Calculations on CdZnS2 in P3m1 (on the lattice of CdZnSe2) with PBE0 yield a calculated band gap of 2.59 eV.
Calculations on anti-CdCl2-type cesium oxide (under an applied pressure of 1.5 GPa) with PBE0 yield a calculated band gap of 3.21 eV. Measurements on Cs2O (R-3m) at ambient pressure find an optical gap of 1.65 eV (an indirect edge, at 4.2 K, by optical absorption).
With HSE, we obtain for K2S3 (potassium trisulfide) in Cmc21 a calculated band gap of 2.33 eV.
Calculations on a sheet of TaSe2 with AM05 yield a calculated band gap of 0.00 eV.
With GGA-PBEsol, we obtain for Ti3N2O3 in Cmc21 (+2.4% equibiaxial strain in (001), other strain components zero) a calculated band gap of 1.72 eV.
With DFT-LDA, we obtain for ZnMgO2 in Pm (biaxial ε∥ = +0.5%, (001) plane) a calculated band gap of 2.20 eV. When ZnMgO2 (alloy, P63mc) is measured, the band gap is 4.5 eV (film).
With AM05, we obtain for InAuMn6C2 in P4/mmm a calculated band gap of 0.00 eV.
Calculations on Hg (mercury) in C2/m with optB88-vdW (remark: doubtful: so small a gap may close between the k-points) yield a calculated band gap of 0.07 eV. Measurements on Hg (solid, R-3m) find a band gap of 0 eV (a metal, no gap).